DFT results

| compound | space group | experiment | theory | formation enthalpy [eV atom⁻¹] |
|---|---|---|---|---|
| AuTl2As | Cmcm | - | r2SCAN+rVV10 | -0.03 |
| ThSiO4 | I41/amd | formation enthalpy -2144 kJ/mol (powder, 298 K, oxide melt solution calorimetry) | r2SCAN+rVV10 | -3.67 |
| LaCoGeH2 | P-6m2 | - | r2SCAN+rVV10 | -0.52 |
| Cs2AuICl6 | P2_1/c | - | r2SCAN+rVV10 | -1.27 |
| Si3O4Br2Cl2 | I-4 | - | DFT (r2SCAN) | -2.17 |
| Sr3PrMn4O12 | Amm2 | - | DFT (r2SCAN) | -2.71 |
| Fe3O4(OH) | Cm | - | DFT (r2SCAN) | -1.49 |
| Sc7Pb3 | I4/mmm | - | DFT (r2SCAN) | -0.45 |
| K2O2 | Cmce | formation enthalpy -496 kJ/mol (298 K) | r2SCAN+rVV10 | -1.23 |
| Cs2CaI2Br2 | I4/mmm | - | HSEsol | -1.96 |
| Ta3Co3B2P | P-62m | - | DFT (r2SCAN) | -0.62 |
| ZnNi3CoO4(PO4) | Cm | - | DFT (r2SCAN) | -1.51 |
| Hf3Tl | R3m | - | DFT (r2SCAN) | 0.02 |
| NaLiFe2O4 | Imma | - | r2SCAN+U | -1.83 |
| SrZn2Sn2 | P4/nmm | - | DFT (r2SCAN) | -0.40 |
| MnFe4Ru7Ga4 | P-43m | - | DFT (r2SCAN) | -0.23 |